HSEsol gives Ca7Bi3O2 [I4/mmm, tetragonal] a density of states within about 0.4 eV of the Fermi level of 0.325 states/eV per atom.
HSE06+D3(BJ) gives C8H18N4O6 [P2_1/c, monoclinic] (at 1 gigapascals) a mean electron effective mass of 4.19 electron masses.
MACE-MPA-0 (machine-learned potential) predicts that Ta6FeC3S6 [C2/m, monoclinic] has a bulk modulus of 154 GPa.
When unstrained Zn3V2O8 (Cmce) is measured, the band gap is 2.96 eV (powder, UV-vis absorption edge with integrating sphere). hybrid DFT (HSE06) gives Zn3V2O8 [R-3m, rhombohedral] ((0001) plane strained biaxially by +1%) a calculated band gap of 4.54 eV.
DFT (r2SCAN) gives Ga3AlN2As2 [Pm, monoclinic] (in the unit cell of Ga3AlN2P2) a reflectance at 589 nm of 27.88 %, a refractive index at 589 nm of 3.226, an extinction coefficient at 589 nm of 0.182, a refractive index at 193 nm of 2.239 and an extinction coefficient at 193 nm of 2.517.
BLYP predicts that Rb3ReH6 [Fm-3m, cubic] has a density of states within about 0.2 eV of the Fermi level of 0.687 states/eV per atom, a spin polarisation near the Fermi level of -100 % and a largest spin moment on one atom of 1.812 μB.
SevenNet-l3i5 (machine-learned potential) predicts that Ni3AuCu2Sn2 [Amm2, orthorhombic] has a volume of 14.6 Å³ per atom.
DFT (r2SCAN) predicts that Ag3InAl2Se6 [I-4, tetragonal] has a volume of 25.7 Å³ per atom.
DFT (PBEsol) gives Ba4Mg8SnBiAs6 [I-42m, tetragonal] a calculated band gap of 0.00 eV.
In the lab, Sr2In2O5 (Ima2) shows a volume of 15.46 Å³/atom (diffraction). SevenNet-0 (machine-learned potential) gives brownmillerite Sr2In2O5 [Ima2] a volume of 16.2 Å³ per atom.
DFT (PBEsol) predicts that VZn5Ag2 [I4/mmm, tetragonal] (in the unit cell of VAu5Ag2) has a density of states within about 0.2 eV of the Fermi level of 0.426 states/eV per atom, a spin polarisation near the Fermi level of -41.11 % and a largest spin moment on one atom of 0.929 μB.
hybrid DFT (HSE06) predicts that BaLuTe2F [P4/mmm, tetragonal] has a formation energy of -2.43 eV per atom.
r2SCAN+rVV10 gives Zr2PdSi2 [Immm, orthorhombic] (remark: doubtful: it includes the strain energy of another functional's geometry) an energy relative to the C2/m structure of 12.77 meV/atom.
hybrid DFT (HSE06) gives GeSi4 [I4_1/amd, tetragonal] a volume of 20.6 Å³ per atom.
r2SCAN+rVV10 gives Ce2HfO6 [P-3m1, trigonal] a volume of 12.4 Å³ per atom.
DFT (PBEsol) gives Co7Sn [Fm-3m, cubic] (ε_[110] = +1.6%, uniaxial) an energy relative to the unstrained cell of 1.956 meV/atom and a uniaxial stress, positive in tension of 3.277 GPa.
HSE06+D3(BJ) gives InSbS3 [P3m1, trigonal] a calculated band gap of 1.28 eV.
Experiment gives CuFeO2 (R-3m) a volume of 11.41 Å³/atom (diffraction). DFT (PBEsol) predicts that rhombohedral CuFeO2 (remark: doubtful: it relaxed to a cell whose proportions differ from the given one's by over 8%) has a volume of 9.7 Å³ per atom.
mBJ predicts that ScHfNO2 [I2_12_12_1, orthorhombic] (under biaxial strain of +2% in the (001) plane, other dimensions fixed) has a hole mass (harmonic mean over directions) of 1.121 m_e.
rev-vdW-DF2 predicts that Sn3Ge5Se8 [P1] has a formation energy of -0.33 eV per atom.
DFT (LDA) predicts that CsZnInCl6 [P312] has a calculated smallest direct gap of 3.560 eV.
DFT (r2SCAN) gives LiAlW2O8 [P-3m1, trigonal] an onset of strong absorption (10 per μm) of 5.093 eV, a reflectance at 589 nm of 11.71 %, a refractive index at 589 nm of 2.040, an extinction coefficient at 589 nm of 0.000, a refractive index at 193 nm of 1.878 and an extinction coefficient at 193 nm of 0.945.
PET-OMat-S (machine-learned potential) predicts that RuRhCo6 [Pmm2] (-2% biaxial strain in the (001) plane) has an energy relative to the unstrained cell of 11.31 meV/atom and a mean in-plane stress, positive in tension of -7.943 GPa.
DFT (r2SCAN) predicts that CrRu2MgZn [Pmmn] has a lattice constant a of 2.950 Å, a lattice constant b of 16.18 Å, a lattice constant c of 5.861 Å, a density of 8.163 g/cm³, a mean distance to the nearest neighbour of 2.569 Å and a shortest distance from Cr to its first shell of neighbours of 2.498 Å.
WC predicts that VPt3 [P6_3/mmc, hexagonal] (treated as non-magnetic) has a density of states within about 0.2 eV of the Fermi level of 1.190 states/eV per atom.
PET-OMat-S (machine-learned potential) gives Gd2MoO6 [I-42m, tetragonal] a bulk modulus of 113 GPa.
vdW-DF-cx gives YBiTe [P4/nmm] a formation energy of -1.12 eV per atom.
hybrid DFT (HSE06) gives CdCr2SnO6 [R3, rhombohedral] a net magnetic moment of 0.60 μB per atom.
MACE-MPA-0 (machine-learned potential) gives Hf4Zr2CoBi2 [Amm2, orthorhombic] a lowest optical phonon at the zone centre (negative if imaginary) of 57.70 cm⁻¹.
In the lab, Fe3Si (Fm-3m) shows a band gap of 0 eV (metallic, no gap). HSEsol predicts that D03 Fe3Si has a calculated band gap of 0.00 eV.
MN15 gives Ba2CuInO3S [P4/nmm, tetragonal] (sheared by +4.5% between the [110] and [001] axes) an onset of strong absorption (10 per μm) of 5.126 eV, a reflectance at 589 nm of 12.45 %, a refractive index at 589 nm of 2.090, an extinction coefficient at 589 nm of 0.000, a refractive index at 193 nm of 2.295 and an extinction coefficient at 193 nm of 0.594.
DFT (r2SCAN) gives CuY2PSe2 [I-4m2, tetragonal] a mean electron effective mass of 1.05 electron masses.